Calculations on Cu₄Ge₃O₈ (R3̄m, rhombohedral) with r2SCAN meta-GGA yield an E_f of -1.18 eV atom⁻¹. With r2SCAN meta-GGA, we obtain for half-Heusler GePdZr a density of 7.78 g cm⁻³, an energy relative to the most stable decomposition products of 98 meV atom⁻¹ and a cohesive energy of the solid of 5.41 eV atom⁻¹. Calculations on Ca₆N₁₄Ta₅Ti₃ (P3̄m1, trigonal) with r2SCAN meta-GGA yield a reflectance difference between polarizations at 555 nm of 8 points. Calculations on ReRuOs2 (P-6m2) with time-dependent r2SCAN yield an energy loss at the strongest EEL peak by time-dependent density functional theory of 30.5 eV. With r2SCAN+U, we obtain for MgTiV2O8 (P-1) a magnetization M of 0.00 μB per atom. With r2SCAN+U, we obtain for AgNiO₄V (Pnma, orthorhombic) an E_f of -1.60 eV atom⁻¹. With HSE06 hybrid DFT, we obtain for Ge4O3S5 (P2) a theoretical Eg of 3.61 eV. With a learned potential, harmonic, on a structure that the potential relaxed and DFT didn't, we obtain for Cl₂₄Ge₄PdRb₆ (C2/m, monoclinic) a minimum optical mode frequency at Γ from a machine-learning force field (MLFF, imaginary modes negative) of -4 1/cm, a highest Γ-point phonon frequency without LO-TO splitting (machine-learning potential) of 476 1/cm, a lowest phonon frequency at cell-doubling wavevectors from a machine-learning potential (negative if imaginary) of -2 1/cm and a highest phonon wavenumber calculated with a machine-learning force field of 485 1/cm. Calculations on Mg₃Sb₂ (C2/m, monoclinic) (temperature: 300) with Boltzmann equation in r2SCAN yield a r2SCAN BTE lattice thermal conductivity at 300 K, averaged over x, y and z of 0.68 W/(m K), a r2SCAN BTE phonon thermal conductivity κph in the direction of poorest heat conduction at 300 K of 0.66 W/(m K), a lattice thermal conductivity anisotropy ratio κ_max/κ_min at 300 K (BTE, r2SCAN) of 1.05, a mean fractional phonon linewidth ⟨Γ/ω⟩ at T = 300 K from r²SCAN of 5.3 % and a relative coherence contribution to the lattice thermal conductivity at 300 K (r2SCAN) of 42 %. Experimentally, Mg3Sb2 (P-3m1) has a thermal conductivity of 2.08 W/(m K) (295 K). Calculations on As₁₆HgMg₃ (C2, monoclinic) with r2SCAN meta-GGA yield a mean atomic volume of 23.9 Å³/atom. With r2SCAN+rVV10, we obtain for Al2VS4 (R-3m) a Young's modulus of 59 GPa. Calculations on the (10-4) surface of Sc4Ti3O12 (P-1) with r2SCAN meta-GGA yield an E_vac − E_VBM of 6.65 eV. With HSE06 hybrid DFT, we obtain for Be₃F₄H₂ (C2, monoclinic) (remark: or more) a largest principal hole effective mass (HSE06) of 50 m_e. With r2SCAN+U, we obtain for CaNi₂O₄ (Pnma, orthorhombic) a shear modulus of 56 GPa and a Young's modulus of 151 GPa. Calculations on NdOCl (P4/nmm) with PBE0 (remark: 4f levels left out) yield a theoretical direct band gap of 6.88 eV. Experimentally, NdOCl (P4/nmm) has a band gap of 4.57 eV (nanostructure). Calculations on La₃Si₈Th (P6/mmm, hexagonal) with r2SCAN meta-GGA yield a mean atomic volume of 21.4 Å³/atom. Calculations on Bi₂₈K₄Sn₁₁Sr₂₈ (P4̄, tetragonal) with r2SCAN+rVV10 yield a lattice thermal conductivity along the most conductive direction at 300 K (BTE, r2SCAN) of 0.28 W/(m K). Calculations on As₂Cd (I4₁22, tetragonal) (temperature: 300) with Boltzmann equation in PET-MAD, on a structure that the potential relaxed and DFT didn't yield a coherence (tunnelling) conductivity normalised to total κL at 300 K (BTE, MLIP force constants) of 2.55 %, a 4-phonon scattering normalised by total scattering for heat-transporting modes at 300 K (phonon Boltzmann equation, MLFF) of 11.0 %, a phonon mean free path at 50% cumulative lattice thermal conductivity at 300 K (BTE, machine-learning potential) of 47.7 nm, a phonon thermal conductivity along a at 300 K from the BTE with MLIP force constants of 2.57 W/(m K), a bb component of the lattice thermal conductivity tensor at 300 K (BTE with MLIP force constants) of 2.57 W/(m K) and a c-axis κ_lat at 300 K from Boltzmann transport with a machine-learned force field of 4.51 W/(m K). With r2SCAN meta-GGA, we obtain for GaO₂Pd (P6₃/mmc, hexagonal) a mean atomic volume of 11.3 Å³/atom. Calculations on CoFeP₂ (P2₁/m, monoclinic) with r2SCAN meta-GGA yield a mean atomic volume of 11.2 Å³/atom. Calculations on Ac₂Ge₂O₇ (P2₁/c, monoclinic) (temperature: 300) with Boltzmann equation in r2SCAN yield a ⟨Γ/ω⟩ (phonon BTE, r2SCAN, 300 K) of 2.27 % and a fractional contribution of intermode tunnelling to κph at T = 300 K from the phonon Boltzmann equation in r2SCAN of 15.71 %. Calculations on IrNi₄Ta₂ (C2/m, monoclinic) with Meep, on r2SCAN yield a WGP extinction ratio at 365 nm of 41.2 dB and a transmittance of the wire-grid polariser at a wavelength of 365 nm of 65 %. Calculations on CaNbO₂₈Si₈SrTa₃ (P1, triclinic) with HSE06 hybrid DFT yield a theoretical direct band gap of 5.15 eV. With HSE06 with spin-orbit coupling, we obtain for CLu₂Pt (R3̄m, rhombohedral) a HSE06+SOC band gap of 0.19 eV, a signed inversion gap at the HSE06 level (positive if normal, negative if inverted) of -0.75 eV and a topological gap (HSE06) of 0.19 eV. With HSE06 hybrid DFT, we obtain for Be3P2 (Ia-3) a theoretical Eg of 1.46 eV. Calculations on CuYbZn₂ (Cmcm, orthorhombic) with r2SCAN meta-GGA yield a mean atomic volume of 17.2 Å³/atom. With r2SCAN meta-GGA, we obtain for B₄Re₂Sc (Immm, orthorhombic) a mean atomic volume of 9.8 Å³/atom. With DFT (PBEsol), we obtain for B₂CMoTi (R3m, rhombohedral) a shear modulus of 182 GPa and a Young's modulus of 453 GPa. Calculations on O₆Sn₂Zr (Cmmm, orthorhombic) with r2SCAN meta-GGA yield a shear modulus of 98 GPa and a Young's modulus of 254 GPa. Calculations on BaS7 (C2) with HSE06 hybrid DFT yield a theoretical direct band gap of 2.73 eV and a theoretical band gap in the presence of spin-orbit coupling of 2.73 eV. Calculations on BaO₈Re₂ (P31m, trigonal) with r2SCAN meta-GGA yield an ion-clamped dielectric constant of 3.06, a lowest zone-center optical phonon frequency of 31 1/cm and a highest optical phonon frequency for q → 0 including the nonanalytic term of 1024 1/cm. With r2SCAN+rVV10, we obtain for CaGeSI (P-3m1) a magnetization M of 0.00 μB per atom.